DFT results

We ran PET-OMAD-S (machine-learned potential) on ordered Nb₀.₅Ta₀.₅Ir₃ (P6̄m2) and found that its lowest optical phonon at the zone centre (negative if imaginary) is 99.64 cm⁻¹.
Experimentally, PtO (P42/mmc) has a volume of 12.34 Å³/atom (diffraction). When PtO (platinum(II) oxide) (F4̄3m) is calculated with MACE-MPA-0 (machine-learned potential), the volume is 14.8 Å³ per atom.
When Mn₄Fe₅Si₃ (Imm2) is calculated with DFT (PBEsol), the volume is 10.5 Å³ per atom.
We ran HSE12s on Cu2SnTe3 (Imm2) (at 3 GPa) (remark: doubtful) and found that its calculated smallest direct gap is 0.511 eV.
We ran r2SCAN+D3(BJ) on Ca₂Ir₄InGe₃ (P4̄m2) and found that its volume is 18.4 Å³ per atom.
We ran hybrid DFT (HSE06) on CrRh₂Sn (Fm3̄m) and found that its net moment is 1.05 μB per atom.
We ran DFT (r2SCAN) on MnIr₃Ga₄ (Im3̄m) (remark: not the ground state) and found that its volume is 13.9 Å³ per atom.
When ordered PbS₀.₅Se₀.₅ (R3̄m) is calculated with DFT (r2SCAN), the density is 7.780 g/cm³, the mean distance to the nearest neighbour is 3.020 Å, the lattice constant a is 4.297 Å, the lattice constant c is 21.04 Å and the shortest distance from Pb to another atom is 3.001 Å.
When Al₂Ti₂O₇ (C2/c) is calculated with TM, the volume is 11.8 Å³ per atom.
We ran PET-OMat-S (machine-learned potential) on Cr₂NiZn (P4/mmm) and found that its volume is 11.8 Å³ per atom.
We ran DFT (PBEsol) on InMn₂Rh₃ (P4/mmm) (+0.8% uniaxial strain along [001]) and found that its volume is 14.3 Å³ per atom.
We ran r2SCAN+rVV10 on Ba₂AuO₂F (R3̄m) (remark: doubtful: it relaxed to a cell whose proportions differ from the given one's by over 8%) and found that its energy of formation is -2.54 eV per atom.
We ran SCAN on MgIn₂SnAs₄ (C2) (remark: doubtful: it includes the strain energy of another functional's geometry) and found that its energy relative to the I-42m order is 4.328 meV/atom.
We ran MACE-MPA-0 (machine-learned potential) on ZnCuHf₂O₆ (R3) and found that its energy of formation is -2.53 eV per atom.
When RbKMoCl₄Br₂ (C2) (+2.4% uniaxial strain along [001], other dimensions held) is calculated with HISS, the calculated band gap is 2.22 eV.
When ZrPt₃Se₆Te₂ (P3m1) is calculated with SCAN+rVV10, the volume is 23.2 Å³ per atom.